Calculated properties

- Nb₃VP₄ in P3m1, on the lattice of Hf3VP4: HISS density of states within about 0.2 eV of the Fermi energy 0.410 states/eV per atom
- B20 PdGa: DFT (LDA) cell volume per atom 14 Å³ per atom [measured: volume 14.68 Å³/atom (295 K, diffraction)]
- SnPb₂O₄ in P1: r²SCAN+rVV10 (remark: without LO-TO splitting) ω_max(Γ) 681 cm-1
- Sr₂CdO₂Br₂ in C2/m: MACE-MPA-0 (machine-learned potential) lowest optical phonon frequency at Γ (imaginary shown as negative) 62.92 cm-1
- Cu₄MnSe₄ in I4̄2m, at 16 GPa: DFT-r2SCAN lowest optical phonon frequency at Γ (imaginary shown as negative) 47.33 cm-1
- Lu₂Zr₂O₇ pyrochlore: SevenNet-l3i5 (machine-learned potential) cell volume per atom 13 Å³ per atom
- Zr₂S in P3̄m1: DFT-r2SCAN unit-cell parameter a 3.533 Å, cell length c 5.642 Å, D_calc 5.839 g/cm3, mean nearest-neighbour distance 2.580 Å, average distance d_avg from Zr to the 3 nearest atoms 2.580 Å
- BeCdHgS₃ in Cm: PET-OMAD-S+D3(BJ) (machine-learned potential) (remark: without LO-TO splitting) ω_max(Γ) 562 cm-1